tetragonal beryllium oxide [#136] ([100] axis strained uniaxially by -1%) was studied in r2SCAN-L, where its atomic volume equals 7.1 A^3/atom. In the lab, unstrained BeO (P42/mnm) shows a volume of 6.97 Å³/atom (diffraction).